DFT results

DFT (LDA) gives CaHAs in Pnma a bulk modulus of 46 GPa.

DFT (r2SCAN) gives Hf2FeCoAl8 in I4/mmm, #139 a bulk modulus of 122 GPa.

PET-MAD-S 1.6 (machine-learned potential) gives Ta2WRu3 in Amm2, #38 a bulk modulus of 246 GPa.

SevenNet-0 (machine-learned potential) predicts that ZrVN2 in Pmma has a bulk modulus of 324 GPa.

PET-OMAD-S (machine-learned potential) predicts that ordered GeTe0.25Se0.75 in R3m, #160 has a bulk modulus of 37 GPa. Experiment gives GeTe0.25Se0.75 (alloy, P63mc) a bulk modulus of 20 GPa (synchrotron powder XRD in a diamond anvil cell).

rVV10 gives ordered ZnTe0.25S0.75 in Pm, #6 a bulk modulus of 34 GPa.

hybrid DFT (HSE06) gives MgTiIrRh in F-43m, #216 a bulk modulus of 204 GPa.

rVV10 predicts that ordered VTe1.75Se0.25 in P3m1, #156 has a bulk modulus of 35 GPa.

DFT (PBEsol) predicts that TiTaCuC in R3m, #160 has a bulk modulus of 174 GPa.

SevenNet-0 (machine-learned potential) predicts that LaAlIn2O6 in R-3, #148 has a bulk modulus of 123 GPa.

DFT (PBEsol) predicts that Rb2LiInBr2Cl4 in P-1, #2 has a bulk modulus of 12 GPa.

EAM (force field) predicts that AgTi4 in I4/mmm has a bulk modulus of 98 GPa.